Simulation summary

Crystal  Space group  System  expt.  Theory  Result
PdSe2  Pa-3  Co substituting for Pd, 1 in 8  -  GGA-PBEsol  lattice constant a 6.097 Å; mean dopant-site bond length (CN = 6) 2.388 Å; per-atom volume change ΔV/V$_0$ -2.680 %
W$_2$MoS$_4$Se$_2$  P3m1  -  -  PBE+D3(BJ)  lattice constant a 3.196 Å; cell length c 18.40 Å
ordered Ta$_{0.5}$Nb$_{0.5}$Mn$_2$  F$\bar{4}$3m  -  -  GGA-PBEsol  lattice constant a 6.732 Å
calcium monosilicide  -  film, in (001) orientation,, roughly 10 angstroms thick  -  GGA-PBEsol  lattice constant a 4.479 Å; b lattice parameter 10.68 Å; nearest-neighbor distance averaged over all atoms 2.729 Å; thickness t measured between outermost atomic centres 8.193 Å
In3GaP4  Amm2  Sn substituting for Ga, 1 in 4  -  GGA-PBEsol  lattice constant a 4.119 Å; b lattice parameter 8.219 Å; cell length c 11.61 Å; mean dopant-site bond length (CN = 4) 2.609 Å; per-atom volume change ΔV/V$_0$ 2.241 %
ordered GaAs$_{0.5}$Sb$_{0.5}$  P3m1  -  -  r²SCAN  lattice constant a 4.164 Å; cell length c 6.875 Å; ρ 5.408 g cm⁻³; nearest-neighbor distance averaged over all atoms 2.513 Å; mean nearest-neighbour (NN) distance of gallium for a coordination number of 4 2.561 Å
MgCdZnO$_3$  P3m1  P atom occupying an O lattice site ($\mathrm{P_{O}}$) (next to 3 Cd and 3 Zn), substituted fraction x = 1/12  -  GGA-PBEsol  lattice constant a 3.134 Å; cell length c 7.927 Å; mean dopant-site bond length (CN = 6) 2.392 Å; per-atom volume change ΔV/V$_0$ 5.260 %
ZrGa2-type TiAl$_2$  -  -  a = 3.959, b = 12.094 Å (diffraction, on the paper's own axes)  GGA-PBE  lattice constant a 3.936 Å; b lattice parameter 12.17 Å; cell length c 3.999 Å
ordered Hf$_{0.5}$Zr$_{0.5}$O$_2$  I$\bar{4}$m2  -  -  GGA-PBE  lattice constant a 4.018 Å; cell length c 10.68 Å; ρ 6.428 g cm⁻³; nearest-neighbor distance averaged over all atoms 2.075 Å; mean nearest-neighbour (NN) distance of hafnium for a coordination number of 6 2.091 Å
Ca$_2$ZnGe$_3$H$_2$  Pm  Sr atom occupying a Ca lattice site ($\mathrm{Sr_{Ca}}$) (site 1 of 2), substituted fraction x = 1/8  -  GGA-PBE  lattice constant a 4.809 Å; b lattice parameter 4.172 Å; cell length c 7.219 Å; mean dopant-site bond length (CN = 3) 2.538 Å; per-atom volume change ΔV/V$_0$ 1.302 %
ordered Hf$_{0.25}$Zr$_{0.25}$Ti$_{0.5}$O$_2$  Pm  -  -  GGA-PBEsol  lattice constant a 5.624 Å; b lattice parameter 3.352 Å; cell length c 7.205 Å
cubic spinel cadmium indium oxide  -  Ga atom occupying a Cd lattice site ($\mathrm{Ga_{Cd}}$), substituted fraction x = 1/4  -  GGA-PBE  lattice constant a 9.280 Å; mean dopant-site bond length (CN = 4) 1.974 Å; per-atom volume change ΔV/V$_0$ -1.635 %